CuCdAlSe3 in Cm, #8 by PET-MAD-S 1.6 (machine-learned potential) → GH 21.97 GPa, E_VRH 58.61 GPa, Voigt-Reuss-Hill Poisson ratio ν_VRH 0.334, isotropic aggregate VP 4.152 km/s, shear sound speed (polycrystalline) 2.073 km/s, θD^el 240.7 K
Sc2GaAlN4 in I-4, #82 by SCAN (remark: doubtful: it includes the strain energy of another functional's geometry) → E_form -1.4 eV/atom
In2AlGaB2N6 in P1, #1, at a pressure of 4.5 GPa by GLLB-SC → computed lowest direct bandgap 3.416 eV
BaSrGe4P4 in P2/m by rVV10 → E_form -0.5 eV/atom
Na3As-type Li3P, at a pressure of 9 GPa by DFT-LDA → volume 12 Å3/atom; vs expt.: Li3P (P63/mmc) at ambient pressure: volume = 14.63 Å³/atom (167 K, diffraction)
SrMnSnSb in Cmcm, #63 by MACE-MPA-0 (machine-learned potential) (remark: doubtful: it relaxed to a cell whose proportions differ from the given one's by over 8%) → GH 16.63 GPa, E_VRH 44.53 GPa, Γ-point frequency of the computational cell's topmost phonon branch 224.0 cm^-1, Voigt-Reuss-Hill Poisson ratio ν_VRH 0.339, isotropic aggregate VP 3.428 km/s, shear sound speed (polycrystalline) 1.692 km/s
Ba2MgInZn2Ga4 in C222, -1% biaxial strain in the (001) plane by r2SCAN meta-GGA → a 6.406 Å, length of lattice vector b 11.19 Å, lattice parameter c 6.527 Å, density ρ 5.847 g/cm^3, mean nearest-neighbour (NN) spacing 2.817 Å, shortest bond length from Ba to its first coordination sphere 3.442 Å
BeAl2SiN4 in I-42m, #121 by PET-OMAD-S (machine-learned potential) → E_form -1.4 eV/atom
Pd2Zn3 in R-3m by PET-MAD-S 1.6 (machine-learned potential) → E_form -0.5 eV/atom
NbIrRhPt in Pmmm, #47 by MACE-MPA-0 (machine-learned potential) → E_form -0.6 eV/atom
Ga5As4Sb in R3m, #160 by HSE06 hybrid DFT → computed lowest direct bandgap 0.410 eV
1T-PtS2, biaxial ε∥ = -3%, (10-10) plane by GFN1-xTB (tight binding) (remark: without LO-TO splitting) → highest phonon wavenumber at q = 0 (without LO–TO splitting) 321 cm^-1; vs expt.: PtS2 (P-3m1): highest zone-centre phonon = 343 cm⁻¹ (film, Raman)
Zn2Ni3As in R-3m, #166 by DFT (PBEsol) (remark: without LO-TO splitting) → highest phonon wavenumber at q = 0 (without LO–TO splitting) 416 cm^-1
Y2AgSi in Amm2, #38 by HSE06 hybrid DFT → volume 24 Å3/atom
CaAl2Si2O8 in P-3, #147 by DFT (PBEsol) → wavenumber of the lowest-lying optical phonon at the Brillouin zone centre (negative if imaginary) 116.5 cm^-1, mean electronic dielectric constant ε∞ 2.681, Tr(κL)/3 at 300 K 8.609 W/m·K, κph(300 K) perpendicular to the c axis 9.918 W/m·K, κL,c(300 K) 5.990 W/m·K, directionally averaged lattice thermal conductivity at 300 K without isotope scattering 8.646 W/m·K; vs expt.: CaAl2Si2O8 (anorthite, P-1): thermal conductivity = 1.68 W/(m K) (295 K), thermal conductivity = 1.67 W/(m K) (bulk average, natural An96, from water-saturated powder, needle probe)
BaPt3 in R-3m, #166 by PET-OMat-S (machine-learned potential) (remark: without LO-TO splitting) → highest phonon wavenumber at q = 0 (without LO–TO splitting) 157 cm^-1
rhombohedral β-CuCNS by PET-OMAD-S (machine-learned potential) → single-crystal elastic constant C44 8.92 GPa, Voigt-Reuss-Hill Poisson ratio ν_VRH 0.354, isotropic aggregate VP 5.018 km/s, shear sound speed (polycrystalline) 2.383 km/s, θD^el 313.0 K
AgIn3As2S2 in P-4m2 by DFT-LDA (remark: without LO-TO splitting) → highest phonon wavenumber at q = 0 (without LO–TO splitting) 291 cm^-1
InGaS2 in Pmn21, #31, uniaxially strained by -1.6% along [010] by PET-OMat-S (machine-learned potential) (remark: doubtful: it relaxed to a cell whose proportions differ from the given one's by over 8%) → E_strained − E_unstrained 0.882 meV/atom, uniaxial stress (+ tensile, − compressive) -0.679 GPa
Al2Sn4O11 in P-1, #2 by HSE06+D3(BJ) → Γ-point frequency of the computational cell's topmost phonon branch 1039 cm^-1
MgB2GeO6 in R-3, #148 by HSE06 hybrid DFT → computed E_gap 6.6 eV
Cd2AsI in I-42d, #122 by PBEsol+D3 (remark: without LO-TO splitting) → highest phonon wavenumber at q = 0 (without LO–TO splitting) 276 cm^-1
SrAg2S2 in I4/mmm, #139 by DFT-LDA → computed lowest direct bandgap 0.723 eV
BeMgSe2 in P-4m2, #115 by r2SCAN meta-GGA → wavenumber of the lowest-lying optical phonon at the Brillouin zone centre (negative if imaginary) 108.5 cm^-1, mean electronic dielectric constant ε∞ 4.923, static refractive index n(0) averaged over directions 2.219, extraordinary minus ordinary refractive index -0.009
ZrRuSe in F-43m, #216 by SCAN+rVV10 → DOS within ~0.2 eV of EF 0.097 states/eV per atom
Ti2Pt2S3Se5 in Pm, #6, uniaxially strained by +2.25% along [001] by rVV10 → a 6.283 Å, length of lattice vector b 3.628 Å, lattice parameter c 11.48 Å, density ρ 6.198 g/cm^3, mean nearest-neighbour (NN) spacing 2.500 Å, shortest bond length from S to its first coordination sphere 2.445 Å
HfIr2Zn in P4/mmm, #123 by DFT (PBEsol) → DOS within ~0.2 eV of EF 0.196 states/eV per atom, mean magnitude of the group velocity on the Fermi surface 5.970 10⁵ m/s, GH 91.22 GPa, E_VRH 242.1 GPa, single-crystal elastic constant C11 320.0 GPa, single-crystal elastic constant C12 169.2 GPa
Ca3YLu2Rh6 in Cmmm, #65 by HSE06 hybrid DFT → volume 20 Å3/atom
YAgS2 in P3m1, #156 by DFT (PBEsol) → hole effective mass mh* harmonically averaged over directions 0.557 m_e, GH 19.26 GPa, E_VRH 53.08 GPa, single-crystal elastic constant C11 116.7 GPa, single-crystal elastic constant C12 52.94 GPa, single-crystal elastic constant C13 52.09 GPa
Ti6W3NiPd2 in Immm, #71 by optPBE-vdW → DOS within ~0.4 eV of EF 0.649 states/eV per atom
NbSbS in Immm, #71 by PET-MAD-S 1.6 (machine-learned potential) → volume 20 Å3/atom
BeZn4Te5 in R3m, #160 by DFT (PBEsol) → single-crystal elastic constant C13 29.42 GPa, single-crystal elastic constant C33 100.8 GPa, single-crystal elastic constant C44 23.08 GPa, Voigt-Reuss-Hill Poisson ratio ν_VRH 0.285, isotropic aggregate VP 3.924 km/s, shear sound speed (polycrystalline) 2.151 km/s